Calculated properties

[PBE] orthorhombic AuInS [Cmme, #67] (remark: doubtful: it relaxed to a cell whose proportions differ from the given one's by over 8%): density of states within about 0.4 eV of the Fermi energy = 0.209 states/eV per atom
[PBE] tetragonal Ni3Co4Mn [P-4m2, #115], +1% uniaxial strain parallel to [001]: net spin moment = 1.48 μB per atom
[PET-OMat-S (machine-learned potential)] monoclinic Nb2TaP3 [Cm, #8], Cm chemical order, 42% hetero-pairs: relative energy taking the Cm atomic ordering with 25% unlike-species pairs as zero = 0.842 meV atom⁻¹
[PBE] orthorhombic ZnMg2S3 [Immm, #71]: static dielectric constant κ = 41.4
[PBEsol] tetragonal ZnMgO2 [P-4m2, #115]: V/N = 11.8 Å^3/atom
[PBE] rhombohedral GdKSeTe [R3m, #160], +0.75% (0001) biaxial strain: lattice parameter along the a axis = 4.428 Å, cell parameter along the c axis = 23.82 Å, D_calc = 4.962 g/cc, average nearest-neighbor distance ⟨dNN⟩ = 3.110 Å, smallest first-neighbour distance of gadolinium = 2.956 Å, maximum first-shell bond length around gadolinium = 3.129 Å
[PBEsol] rhombohedral AlGa3AsSb3 [R3m, #160], +1.5% (0001) biaxial strain (remark: doubtful: the gap is so narrow that the bands may be crossed or inverted): theoretical band-gap energy = 0.10 eV
[PBE] trigonal ZnHgCdTe3 [P3m1, #156]: lattice parameter along the a axis = 4.582 Å, cell parameter along the c axis = 11.27 Å, D_calc = 6.169 g/cc, average nearest-neighbor distance ⟨dNN⟩ = 2.776 Å
[PBEsol] 3C-silicon carbide, -2.4% uniaxial strain parallel to [001]: min. optical phonon freq. at Γ (imag. as negative) = 790.6 cm-1, average ε∞ = 7.053, n_avg (long-wavelength limit, mean over directions) = 2.656, birefringence Δn (ne − no) = -0.021; vs experiment: unstrained SiC (3C, F-43m): electronic permittivity 6.52 (index squared extrapolated to zero photon energy, refractive index extrapolation); unstrained SiC (6-layer polytype, P63mc): size of the birefringence 0.043 (at 589 nm, Thibault's sodium-light value); unstrained SiC (cubic, F-43m): refractive index 2.65 (at 589 nm)
[PBEsol] orthorhombic VTiO4 [Cmmm, #65], -0.8% (100) biaxial strain: maximum first-shell bond length around oxygen = 1.974 Å, out-of-plane strain ε⊥ for the (100) orientation = 0.291 %
[r2SCAN] rock salt scandium bismuthide [Fm-3m, #225], +0.5% uniaxial strain parallel to [111]: density of states within about 0.2 eV of the Fermi energy = 0.153 states/eV per atom, ⟨vF⟩ = 6.297 10⁵ m/s, strain energy = -0.070 meV atom⁻¹, stress along the uniaxial loading direction (positive for tension) = 0.316 GPa
[PW91] cubic GePb7 [P-43m, #215]: V/N = 41.1 Å^3/atom